[SevenNet-l3i5 (machine-learned potential)] Ag4SeF2 [I4/mmm]: average volume per atom = 22.4 A^3/atom
[r²SCAN0] Lu2SSe2 [Immm]: calculated E_gap = 2.72 eV
[PBEsol] post-perovskite Fe2O3 [Cmcm], -1.2% biaxial strain in the (010) plane: total magnetic moment per atom = 1.19 μB per atom [measured: unstrained Fe2O3 (γ): saturation moment per atom = 0.46 μB]
[PBEsol] monoclinic BaSrBi4O12 [C2/m], (001) in-plane biaxial strain of -0.8%: CBM effective mass = 0.40 m₀
[MS0] pyrochlore La2Zr2O7, under an applied pressure of 6 GPa: average volume per atom = 13.9 A^3/atom [measured: La2Zr2O7 (Fd-3m) at ambient pressure: volume = 14.35 Å³/atom (diffraction)]
[r2SCAN] ZnSbAs [P3m1]: length of lattice vector a = 3.876 Å, unit-cell edge length c = 4.977 Å, ρ = 6.720 g/cm3, mean nearest-neighbour distance = 2.707 Å, shortest Sb–neighbor distance in the first coordination shell = 2.840 Å, maximum distance from Sb to its first-shell neighbors = 2.888 Å
[WC] monoclinic PtCuF4 [C2/m], constrained to the PtAgF4 lattice: density of states within about 0.2 eV of the Fermi energy = 1.174 states/eV per atom
[HSE06+D3] monoclinic C9H4BrN3S2 [P21/c]: calculated E_gap = 2.32 eV
[HSE06] Na3Cu3Zn2NiO6 [P31m]: total magnetic moment per atom = 0.13 μB per atom
[vdW-DF-cx] orthorhombic ordered MgS0.25Se0.75 [Amm2], (001) in-plane biaxial strain of +3.6%: harmonic average of the effective mass of holes over crystal directions = 0.576 m₀
[LDA] orthorhombic NiAuIn [Imma] (remark: doubtful: it includes the strain energy of another functional's geometry): enthalpy of formation = -0.14 eV/atom
[MGGAC] tetragonal Pb2TiO4 [I4/mmm], under an applied pressure of 12 GPa: calculated E_gap = 1.39 eV